Calculated properties

With r²SCAN, we obtain for Ga4CO4 [Cmc2_1] a minimum Ga–O interatomic distance of 1.82 Å and a minimum Ga–C interatomic distance of 1.92 Å. With r²SCAN, we obtain for Sr2MgRh4Ga3 [P-4m2] a modulus of elasticity in shear of 36.5 GPa, a Young's modulus E of 97.2 GPa, a Poisson's coefficient ν of 0.33, a crystal density of 7.07 g/cm^3, a bulk modulus (K) of 97.1 GPa and a universal anisotropy of 0.18. With r2SCAN+rVV10 shifted to the HSE06 gap, we obtain for Li3Sr2PaSe6 [C2/m] a refractive index n (λ → ∞) of 2.33, a high-frequency dielectric constant of 5.41, an index of refraction at 589 nm of 2.49, a Δn(λ → ∞) of 0.007, a birefringence Δn at 589 nm of 0.015 and a threshold energy for direct absorption of 1 per micrometer of 2.92 eV. Calculations on MgZr2TiC [P4/mmm] with r²SCAN yield a C-site Vzz of -0.31 ×10²¹ V/m² and a (Vxx − Vyy)/Vzz at the C site of 0.00. With r²SCAN, we obtain for Nb6O13 [C2/m] (remark: metallic, and in good metals electrons carry most of the heat) a B/G ratio of 3.21, a speed of longitudinal sound waves of 7.12 km/s, a transverse wave speed cT of 3.34 km/s, a mean acoustic wave velocity of 3.76 km/s, a θD of 469 K and a glass limit of κ_lat of 1.3 W/m·K. Calculations on UIr2Si2 [I4/mmm] with r²SCAN yield a volume per atom of 16.5 Å³ per atom. In experiments on UIr2Si2 (P4/nmm), the volume is 16.25 Å³/atom (diffraction). Calculations on Ti3Mn2Co [P4/mmm] with r²SCAN yield an average Mn spin magnetic moment within the atomic sphere of 1.34 μ_B and an average Co spin magnetic moment within the atomic sphere of 1.03 μ_B. With r²SCAN, we obtain for TiNbVW [F-43m] a volume per atom of 16.2 Å³ per atom. With r²SCAN, we obtain for KHfO(AsO4) [C2/c] a mean K Bader volume of 17.8 Å^3, a mean Hf Bader volume of 10.2 Å^3, a mean As Bader volume of 7.7 Å^3 and a mean O Bader volume of 15.8 Å^3. With r²SCAN, we obtain for K4Mg3H10 [I4/mmm] a hole effective mass mh* in the (001) plane of 0.75 m0 and a hole effective mass along the c axis of 39 m0. Calculations on Mg17Al11Si [Cm] with r²SCAN yield an average net Bader charge per Mg atom of 1.37 e, an average net Bader charge per Al atom of -1.86 e and an average net Bader charge per Si atom of -2.72 e. Calculations on Mg2Cr3VS8 [R-3m] with r²SCAN yield a bulk modulus K of 88 GPa.